{"formula": "BaIr", "sg": "P4/nmm", "case": "(110) surface", "xc": "DFT (PBE)", "remark": "perhaps lowered by a distortion", "surface energy [J/m2]": 0.16}
{"formula": "C15b Ni4MgNd(111)", "xc": "learned potential, on a structure that it relaxed and DFT didn't", "adsorption energy of H by a learned potential, which relaxed the structure [eV]": -0.91, "adsorption energy of N by a learned potential, which relaxed the structure [eV]": -0.58, "adsorption energy of H less that of N by a learned potential, which relaxed the structure [eV]": -0.32}
{"formula": "intermetallic La2Ni3", "sg": "P-3m1", "xc": "DFT (PBE)", "density [g/cm³]": 6.49, "energy above competing phases [meV/atom]": 88, "cohesive energy [eV/atom]": 4.79, "states at Fermi level [per eV per atom]": 0.93}
{"formula": "KH3F4", "sg": "R-3c", "xc": "HSE06 hybrid DFT", "calculated least direct gap [eV]": 10.13}
{"formula": "calcium cerium bismuth oxide (CaCeBi2O6)", "sg": "Pm", "xc": "r2SCAN meta-GGA", "formation energy [eV/atom]": -2.36}
{"formula": "copper chromium oxide (CuCrO4)", "sg": "Cmcm", "xc": "r2SCAN+U", "largest atomic moment [μB]": 0.68, "magnetisation [T]": 0.00, "lead of parallel spins over the best other order [meV per magnetic atom]": -6}
{"formula": "intermetallic LuPt(111)", "sg": "Cmcm", "xc": "DFT (PBE)", "surface energy [J/m2]": 1.06}
{"formula": "scandium ruthenium carbide (ScRu3C)", "sg": "Pm-3m", "xc": "r2SCAN meta-GGA", "formation energy [eV/atom]": -0.30}
{"formula": "Al2ZnO4 spinel", "sg": "Fd-3m", "measured": "density 4.62 g/cm³ (gahnite, 298 K)", "xc": "r2SCAN meta-GGA", "density [g/cm³]": 4.62, "energy above competing phases [meV/atom]": -66, "cohesive energy [eV/atom]": 5.76}
{"formula": "intermetallic LaSn", "sg": "Cmcm", "xc": "DFT (PBE)", "volume [Å³/atom]": 32.3}
{"formula": "MoC/HfO2 (1.8 nm)/SiO2 (0.4 nm) with 3 N in the oxygen plane", "xc": "DFT (PBE)", "work of separation [J/m²]": 6.05}
{"formula": "full-Heusler PbPd2Y", "measured": "volume 19.46 Å³/atom (diffraction)", "xc": "r2SCAN+rVV10", "volume [Å³/atom]": 19.7}
{"formula": "cesium gold gallium antimonide (CsAu3Ga2Sb2)", "sg": "P-4m2", "xc": "r2SCAN+rVV10", "volume [Å³/atom]": 26.5}
{"formula": "4H-SiC:Al ([Al] = 10^20.1 cm⁻³, growth temperature 2200 °C, anion share 1)", "xc": "r2SCAN", "remark": "in holes, at the solubility limit", "log10 of the doping limit per cm³": 20.65}
{"formula": "Th2N2S", "sg": "P-3m1", "case": "(01-12) surface", "xc": "r2SCAN meta-GGA", "surface energy [J/m2]": 1.09}
{"formula": "GaAs with 32% AlAs, doped with 10^18.5 cm⁻³ Be, grown at 600 °C with anion share 0.5", "xc": "r2SCAN", "log10 of the holes per cm³": 18.41, "log10 of the solubility per cm³": 19.93, "supersaturation [eV]": -0.520}
{"formula": "Ge in Si(001) (strain +1%, Δμ_Sb = −0.06 eV)", "xc": "r2SCAN meta-GGA", "surface energy [J/m²]": 0.345, "clearing potential [eV]": -1.10, "distance to a phase boundary [eV]": 1, "segregation energy [eV]": -0.0493}
{"formula": "MgMoO4·H2O", "sg": "C2/c", "xc": "r2SCAN+U, scaled to measurement", "energy of Mn²⁺'s emission from r2SCAN+U [eV]": 1.57}
{"formula": "AlB2N3", "sg": "P-62m", "xc": "HSE06+D3", "volume [Å³/atom]": 11.7}
{"formula": "Y2LiCCl2", "sg": "P-3m1", "xc": "r2SCAN, for its lowest face", "surface energy [J/m²]": 0.40, "work function [eV]": 1.76}
{"formula": "yttrium indium fluoride (YInF6)", "sg": "Amm2", "case": "(111) face, against: GaAs", "xc": "r2SCAN+rVV10", "semilocal ionisation energy [eV]": 9.99, "semilocal electron affinity [eV]": 5.01}
{"formula": "TaNBr2(010)", "sg": "Imm2", "xc": "r2SCAN+rVV10", "surface energy [J/m2]": 0.14}
{"formula": "Nb2O3Br4", "sg": "C2", "case": "(100) surface", "xc": "HSE06, with the vacuum from r2SCAN+rVV10", "ionisation energy by HSE06 [eV]": 7.83, "electron affinity by HSE06 at the most stable face [eV]": 4.96}
{"formula": "intermetallic LuNi4Sn(100)", "sg": "F-43m", "xc": "RPBE", "adsorption energy of O by RPBE [eV]": -0.52}